Calculations on the (110) surface of Ta₂WAl in P4/mmm (9.4 Å film) with HSE06 yield an average DOS within approximately ±0.2 eV of the Fermi level of 0.568 states/eV per atom.
Calculations on the (110) surface of rock salt SrS (10.6 Å film) with HSE06 yield an ionisation energy of 4.59 eV.
With PET-MAD-S 1.6 (machine-learned potential), we obtain for Be2C in Fm-3m a bulk modulus B of 177 GPa.
With r2SCAN, we obtain for Cd substituting for Mn in MnPtNi2N in P4/mmm (1 in 8) a length of lattice vector a of 3.792 Å, a c lattice constant of 7.946 Å, an average bond length at the dopant site (2 nearest neighbors) of 2.248 Å and a volume change per atom of 1.592 %.
Calculations on a neutral native nitrogen interstitial in Ca₃InN₃ in Cmcm (28-atom cell) with HSE06 yield a computed largest spacing between adjacent energy levels near the Fermi level of 0.483 eV, a computed energy gap between occupied and unoccupied states of 0.483 eV and a total magnetization of the cell of 1 μB.
Calculations on a nanosheet of TaSe₂H in R3m (3 layers) with LAK (remark: doubtful) yield an ionisation energy of 5.87 eV.
Calculations on Ca₂LaYGa₄Si₄ in C2/m with PBEsol yield a volume of 20.7 Å^3/atom.
With PBEsol, we obtain for substitutional palladium on the gold site in AuAg₂ in Immm (1 in 9) (remark: doubtful) an average DOS within approximately ±0.4 eV of the Fermi level of 0.239 states/eV per atom.
Calculations on Ag₂Nb₂SeS₅ in Cm with HSE06 (remark: doubtful: it includes the strain energy of another functional's geometry) yield a mixing enthalpy with respect to Cmcm AgNbSe₃ and Cmcm AgNbS₃ of 2.860 meV/atom.
With r2SCAN-L, we obtain for Fe₃Si in Fm3̄m an average DOS within approximately ±0.4 eV of the Fermi level of 0.817 states/eV per atom, a spin polarisation near the Fermi level of -14.03 % and a maximum local spin moment of 2.529 μB. Experiment gives it an ordered moment of 1.35 μB (DO3 ordered, for Fe, polarized neutron diffraction).
With CAM-B3LYP, we obtain for a neutral fluorine interstitial defect in MgZnO₂ in P2/m (32-atom cell) (remark: doubtful) a computed largest spacing between adjacent energy levels near the Fermi level of 5.256 eV, a total magnetization of the cell of 1 μB and a maximum local spin moment of 0.464 μB. In the lab, Mg0.5Zn0.5O (alloy) shows a band gap of 4.5 eV (film, metastable solid solution).
With r2SCAN+SOC, we obtain for Nb2W8Mo in C2/m an average DOS within approximately ±0.4 eV of the Fermi level of 0.379 states/eV per atom.
With AM05, we obtain for CdSiO3 in R-3 an E_form of -2.13 eV/atom. In experiments on CdSiO3 (monoclinic, P21/c), the formation enthalpy is -1189 kJ/mol (298 K).
Calculations on the (101) surface of Ti₂RuNi₂Al₅ in P4/mmm (11.4 Å film) with PBEsol yield a surface formation energy of 2.41 J m⁻².
With MACE-MPA-0 (machine-learned potential), we obtain for substitutional germanium on the antimony site in BaInSb in Pnma (1 in 8) a ΔE_sub of 1.00 eV.
With HSE06, we obtain for the (001) surface of PtBiSb in P2₁3 (6.6 Å film) an ionisation energy of 4.56 eV.
Calculations on Si substituting for C in Sc2CF2 in P-3m1 (8.33% Si) with HSE06+D3 yield a length of lattice vector a of 3.319 Å, a c lattice constant of 6.669 Å, an average bond length at the dopant site (6 nearest neighbors) of 2.479 Å and a volume change per atom of 0.875 %.
With r2SCAN, we obtain for Be₂HgZnTeSe₃ in Cm a volumetric mass density of 5.883 g/cm³, a mean nearest-neighbour (NN) spacing of 2.390 Å, a length of lattice vector a of 27.63 Å, a cell parameter along the b axis of 3.978 Å, a c lattice constant of 6.876 Å and a lattice angle β of the conventional cell of 104.3 degrees.
With PBEsol, we obtain for Ta₄WC₂N₃ in Cm an average DOS within approximately ±0.4 eV of the Fermi level of 0.322 states/eV per atom.
With MACE-MPA-0 (machine-learned potential), we obtain for neutral vanadium on the iron site in V₂FeGa in Ama2 (32-atom cell, from the pure elements) a formation energy of -0.05 eV.
Calculations on the (11-20) surface of K4NaAt5 in R-3m (7.5 Å film) with HSEsol yield a computed lowest direct bandgap of 3.435 eV.
With r2SCAN, we obtain for Nb₂Co₂Al in C2/m a volume of 14.2 Å^3/atom.
With r2SCAN, we obtain for InAl₂P₃ in Cc an E_form of -0.62 eV/atom.
Calculations on a neutral argon interstitial defect in H₆CdI₂C₂N₂O₂ in P1̄ (30-atom cell, from the pure elements) with LDA (remark: doubtful: it includes the strain energy of another functional's geometry) yield a formation energy of 0.46 eV.
Calculations on a neutral nitrogen monovacancy in Zr₄InGeN₂ in P6̄m2 (32-atom cell, from the pure elements) with PBEsol yield a formation energy of 4.51 eV.
Calculations on a neutral scandium monovacancy in Sr₂Sc₂Bi₂S in I4/mmm (35-atom cell, from the pure elements) with r2SCAN yield a formation energy of -0.17 eV.
With WC, we obtain for Ba₃FeRuO₈ in R3m (remark: doubtful: the average over energy may be far from the value at the Fermi level itself, and can even change the other way) an average DOS within approximately ±0.4 eV of the Fermi level of 0.465 states/eV per atom.
With OFR2, we obtain for Pt₆Ge₃Si in C2/m an average DOS within approximately ±0.4 eV of the Fermi level of 0.359 states/eV per atom.
With SCAN+rVV10, we obtain for YAgIn5 in P4/mmm an average DOS within approximately ±0.4 eV of the Fermi level of 0.381 states/eV per atom.
Calculations on the (010) surface of LaYIrGa in Amm2 (8.3 Å film) with r2SCAN yield an E_vac − EF of 2.76 eV.
Calculations on TiAgF6 in P-1 with r2SCAN yield a length of lattice vector a of 5.070 Å, a cell parameter along the b axis of 5.198 Å and a c lattice constant of 5.502 Å. Experiment gives it a = 5.16, b = 5.161, c = 5.675 Å (powder, on the paper's own axes).
Calculations on substitutional aluminum on the zinc site in La₂ZnN₂ in I4/mmm (1 in 5) with PBEsol yield a ΔE_sub of -0.82 eV.